Simulation summary

We ran r2SCAN meta-GGA on the (100) facet of V3B2 (P4/mbm) (11.4 Å film) and found that its work function is 4.09 eV.
When the (001) surface of MoNi4 (I4/m) (3.5 Å film) is calculated with DFT (PBEsol), the work function is 4.99 eV.
When the (100) surface of FeCoNi (C2/m) (11.9 Å film) is calculated with r2SCAN meta-GGA (remark: doubtful), the work function is 4.96 eV.
When a thin (001)-oriented layer of MoSi2 (about 8 Å thick, with Ge for the outermost Si) is calculated with DFT (PBEsol), the work function is 4.46 eV.
When the (001) facet of NiAl (Pmmn) (20.4 Å film) is calculated with DFT (PBE), the work function is 3.85 eV. Experimentally, NiAl (Pm-3m) has a work function of 4.8 eV (single crystal, (110) face).
When the (10-10) surface of PtCu5 (P-3m1) (6.8 Å film) is calculated with r2SCAN meta-GGA, the work function is 4.73 eV.
When a 2D form of TiSnSe4 (P2/m) (1 layer) is calculated with PBE+D3(BJ), the work function is 5.63 eV.
We ran DFT (PBEsol) on the (001) surface of CoCu3 (C2/c) (5.3 Å film) and found that its work function is 4.78 eV.